* CuAsS (P3̄m1, no. 164): optPBE-vdW formation energy -0.17 eV/atom [expt.: CuAsS (Pnma): formation enthalpy -64.3 kJ/mol (at 298 K, by electromotive force measurements)]
* indium(II) sulfide (P6₃/mmc, no. 194): rVV10 calculated band gap 0.29 eV [expt.: InS (β, orthorhombic, Pnnm): band gap 2.07 eV (indirect)]
* ZnN (F4̄3m, no. 216): HSE (remark: without LO-TO splitting) highest zone-center phonon 380 cm-1
* In3BP4 (Amm2): HISS calculated band gap 0.99 eV
* HgGeF₆ (R3̄, no. 148): PET-MAD-S 1.6 (machine-learned potential) elastic constant C44 17.98 GPa, Poisson's ratio (Hill average) 0.325, longitudinal speed of sound in a polycrystal 2.685 km/s, transverse speed of sound in a polycrystal 1.367 km/s, elastic Debye temperature 192.0 K
* Ca₄Zn (I4/mmm, no. 139), on the lattice of Sr4Zn: MS-PBEl calculated band gap 0.00 eV
* NaLiCdO₂ (P3m1, no. 156), +1.5% biaxial strain in the (11-20) plane: r2SCANh calculated band gap 2.17 eV
* Y₂TiRh₃ (P4/mmm, no. 123): GGA-PBEsol bulk modulus 139 GPa
* ScAlO2Cl2 (Pmm2): HSE06+D3 calculated smallest direct gap 5.621 eV
* Co₃Sn₂Ge₂ (Immm, no. 71): HLE17 magnetic moment 0.30 μB/atom
* RbPbIrH₆ (P3m1, no. 156): DD-RSH-CAM calculated smallest direct gap 3.898 eV
* Lu3TeS2 (P-3m1): r2SCAN+SOC density of states within about 0.2 eV of the Fermi level 0.483 states/eV per atom
* monoclinic zinc molybdenum oxide, +3% uniaxial strain along [001], other dimensions held: MACE-MPA-0 (machine-learned potential) energy relative to the unstrained cell 6.975 meV/atom, uniaxial stress, positive in tension 6.307 GPa
* Cs₂TaOCl₅ (I4mm, no. 107): r2SCAN+D3(BJ) lowest optical phonon at the zone centre (negative if imaginary) 22.14 cm⁻¹, mean electronic relative permittivity 2.824, long-wavelength refractive index (mean over directions) 1.680, birefringence (extraordinary less ordinary index) -0.050
* Lu₃ScTe₃O₄ (Amm2, no. 38): rev-vdW-DF2 (remark: doubtful: it includes the strain energy of another functional's geometry) formation energy -2.61 eV/atom
* Mn₃Ge (I4/mmm, no. 139), +1% biaxial strain in the (100) plane, other dimensions held: GGA-PBEsol (remark: not the ground state) density of states within about 0.2 eV of the Fermi level 0.723 states/eV per atom, mean Fermi velocity 2.619 10⁵ m/s, spin polarisation near the Fermi level -14.21 %, largest spin moment on one atom 1.828 μB, energy relative to the unstrained cell 3.309 meV/atom, mean in-plane stress, positive in tension 4.509 GPa [expt.: unstrained Mn3Ge (D0_22, I4/mmm): ordered moment 3.4 μB (for Mn, 298 K, composition Mn3.4Ge, site I)]
* BaSb₂Al₂O₇ (R32, no. 155), -1.2% uniaxial strain along [11-20]: TPSSh calculated smallest direct gap 4.376 eV
* CaZnTa2N2O4 (I-42m): r2SCAN+D3(BJ) (remark: doubtful: the cell and its end members may not have kept one structure) energy of mixing from CaTaNO2 and ZnTaNO2 in the I4/mcm structure -3.553 meV/atom
* InSbO3 (R3m), at 6 GPa: GGA-PBEsol calculated smallest direct gap 3.588 eV
* Fe₃CoB₂ (Fmm2, no. 42): r²SCAN volume 9.0 Å³/atom
* InAsO4 (I41/a): GGA-PBEsol (remark: doubtful) hole mass (harmonic mean over directions) 2.834 m_e
* CdLaLuSiO₆ (R3, no. 146): SevenNet-0 (machine-learned potential) volume 12.3 Å³/atom
* Ti4InC2P (P-6m2): PET-OMat-S (machine-learned potential) formation energy -0.87 eV/atom
* LaNbSi₃ (P6₃/mmc, no. 194): GGA-PBEsol density of states within about 0.2 eV of the Fermi level 0.474 states/eV per atom, shear modulus (Hill average) 83.46 GPa, Young's modulus (Hill average) 204.6 GPa, elastic constant C11 248.3 GPa, elastic constant C12 79.24 GPa, elastic constant C13 62.08 GPa
* sulfur(VI) oxide (P2₁/c, no. 14), +0.75% biaxial strain in the (001) plane: r2SCAN+D3(BJ) lowest optical phonon at the zone centre (negative if imaginary) 46.76 cm⁻¹
* SrLiSi (P6₃/mmc, no. 194): PET-OMat-S (machine-learned potential) lowest optical phonon at the zone centre (negative if imaginary) 92.64 cm⁻¹
* HfTaNb2N4 (P4mm): GGA-PBEsol bulk modulus 322 GPa
* caesium azide (R3̄m, no. 166): GGA-PBEsol (remark: doubtful: two programs disagree under PBEsol) hole mass (harmonic mean over directions) 2.210 m_e
* LaLu₅WO₁₂ (P1, no. 1): GGA-PBEsol formation energy -3.35 eV/atom
* L12 Fe3Ga (Pm-3m), +2% biaxial strain in the (001) plane, other dimensions held: HSE03 density of states within about 0.2 eV of the Fermi level 0.484 states/eV per atom, spin polarisation near the Fermi level -45.67 %, largest spin moment on one atom 3.125 μB, energy relative to the unstrained cell -2.966 meV/atom, mean in-plane stress, positive in tension 0.931 GPa [expt.: unstrained Fe3Ga (Fm-3m): ordered moment 2.5 μB (for Fe)]
* W₂IrNiCu₂Al₂ (P4̄m2, no. 115): BLYP calculated band gap 0.00 eV
* CsKPdC2 (P3m1): r²SCAN formation energy -0.08 eV/atom